Computed values

crystal	symmetry	case	functional	remark	result	observed
Ti6Fe6H	P4/mmm	double counting: fixed, bands: r2scan, kelvin: 600	r²SCAN+DMFT at 600 K with a fixed double counting	with mostly assumed scattering	electronic contribution to the thermal conductivity of the paramagnetic phase at 600 K (DMFT) 19.8 W m-1 K-1	-
VNaO$_{3}$	R3c	-	HSE06	-	calculated band gap 3.44 eV	VNaO3 (C2/c): band gap = 3.1 eV (powder, 295 K, diffuse reflectance)
TiLaSrN$_{3}$	C2/c	-	r2SCAN	-	formation energy -1.57 eV atom⁻¹	-
Pb3MgSe2S2	I4/mmm	-	r2SCAN	-	formation energy -0.81 eV atom⁻¹	-
Zn$_{3}$Si$_{2}$O$_{7}$	C222$_{1}$	(010) face	r2SCAN	-	surface energy 0.94 J/m2	-
Rh$_{4}$Ru$_{7}$Li	P3m1	-	PBEsol	-	formation energy -0.01 eV atom⁻¹	-
MnMgF$_{6}$	R$\bar{3}$	temperature: 300	Boltzmann equation in PET-OMat, on a structure that the potential relaxed and DFT didn't	-	average lattice thermal conductivity at 300 K from the Boltzmann transport equation with a machine-learned potential 5.95 W m-1 K-1; lattice thermal conductivity along the most conductive direction at 300 K from the Boltzmann transport equation with a machine-learned potential 7.20 W m-1 K-1; lattice thermal conductivity along the least conductive direction at 300 K (BTE, machine-learned potential) 5.33 W m-1 K-1; ratio of maximum to minimum directional lattice thermal conductivity at 300 K from the Boltzmann transport equation with a machine learning interatomic potential 1.35; κ$_{L}$,avg (300 K, isotopically pure, BTE, MLIP) 5.96 W m-1 K-1; average phonon broadening relative to mode frequency at 300 K from the BTE with a machine-learning force field 2.42 %	-
KWO3	Pm-3m	-	r²SCAN+rVV10	-	volume 12.0 Å^3/atom	-
Ga2AlN3	Cmc21	-	r2SCAN	-	G-modulus 120 GPa; E-modulus 300 GPa	-
BaB$_{3}$C$_{12}$N$_{3}$H	P$\bar{6}$	spin-orbit: if heavy	r2SCAN	-	ρ$_{ph}$(300 K) along the most conductive axis 7.39 μΩ-cm; ρ$_{max}$/ρ$_{min}$ over crystal directions 638.41; electrical resistivity due to phonon scattering at 77 K in the Ziman approximation, using r2SCAN with any correction for spin-orbit interaction 1.32 μΩ-cm; d ln ρ$_{e}$-ph/dT at T = 300 K (r2SCAN, SOC-corrected where applicable) 0.591 % per K; Drude relaxation time at 300 K (r2SCAN, with any spin-orbit correction) 42.8 fs; plasma frequency (r2SCAN, with any SOC correction) 3.21 eV	-
kyawthuite (BiSbO$_{4}$)	-	-	Meep, on r²SCAN+rVV10 with the gap of HSE06	-	polarization extinction ratio (PER) of the wire grid at 193 nm 29.9 dB; transmittance of the wire-grid polariser at a wavelength of 193 nm 25 %	-
Al$_{10}$Ga$_{2}$NiMgSc	P4mm	spin-orbit: if heavy	r2SCAN	-	r2SCAN square-wire resistivity ρ (w = 8 nm, T = 300 K, any SOC correction included) 17.0 μΩ-cm	-
BeAl2SnAs4	I-42m	temperature: 300	Boltzmann equation in PET-MAD, on a structure that the potential relaxed and DFT didn't	-	relative coherence contribution to the lattice thermal conductivity at 300 K (BTE, machine-learned potential) 0.24 %; four-phonon scattering rate normalized to the total rate for heat-carrying phonons at 300 K (BTE with MLP force constants) 9.4 %; MLIP-BTE mean free path Λ$_{50}$ at 50% thermal conductivity accumulation at 300 K 345.4 nm; lattice thermal conductivity along the a axis at 300 K from the Boltzmann transport equation with a machine learning interatomic potential 37.33 W m-1 K-1; MLIP-BTE κ$_{l}$ ∥ b at 300 K 37.33 W m-1 K-1; κ$_{L}$ along c at 300 K (MLIP-BTE) 33.01 W m-1 K-1	-
Al2WN4	R-3	(21-31) surface	r2SCAN	-	surface energy 1.83 J/m2	-
GaMgAsTe	Pca2$_{1}$	(010) face	r²SCAN+rVV10	-	E$_{vac}$ − E$_{VBM}$ 5.18 eV	-
IrVB$_{2}$O$_{6}$	R$\bar{3}$	-	r²SCAN+U	-	bulk modulus 222 GPa	-
Hf(CN2)2	C2/c	-	r²SCAN+rVV10	-	volume-normalized sum of IR mode intensities from 1800 to 2500 cm⁻¹ 122.77 km/mol per Å³	-
GaInHf$_{4}$C$_{2}$	Pmma	(101) face	r2SCAN	-	surface energy 2.22 J/m2	-
FeNbO4	P212121	-	r²SCAN+U	-	formation energy -2.44 eV atom⁻¹	-
PtCuF$_{6}$	P$\bar{1}$	temperature: 300	Boltzmann equation in the hybrid HSE06	without scattering by spins	direction-averaged lattice thermal conductivity κ$_{lat}$ at 300 K from the HSE06 phonon BTE 2.94 W m-1 K-1; HSE06 lattice thermal conductivity along the least conductive direction at 300 K 1.90 W m-1 K-1; maximum-to-minimum directional phonon thermal conductivity ratio at 300 K from HSE06 2	-
BiSnLa	Cmcm	(131) face	r2SCAN	-	surface energy 0.73 J/m2	-
W$_{6}$HfO$_{12}$	R$\bar{3}$	-	HSE06	-	calculated minimum vertical gap between the valence and conduction bands 0.75 eV	-
ZnSb$_{2}$O$_{4}$	P4$_{2}$/mbc	temperature: 300	r2SCAN	-	maximum directional lattice thermal conductivity at 300 K from the Boltzmann transport equation with r2SCAN 2.76 W m-1 K-1; lattice contribution to the thermal conductivity at 300 K (directional average, single isotope per element, r2SCAN + BTE) 1.98 W m-1 K-1; relative weight of four-phonon processes in the scattering of heat-conducting phonons at 300 K (r2SCAN Boltzmann transport) 23.0 %; mean free path above which phonons carry half of the heat at 300 K (Boltzmann transport, r²SCAN) 7.1 nm; r2SCAN phonon thermal conductivity in the a direction at 300 K from Boltzmann transport theory 1.55 W m-1 K-1; b-axis lattice thermal conductivity at 300 K from the Boltzmann transport equation with r2SCAN 1.55 W m-1 K-1	-
Au$_{2}$MgO$_{4}$	I4$_{1}$/a	(121) face	r2SCAN	-	work function φ 6.36 eV	-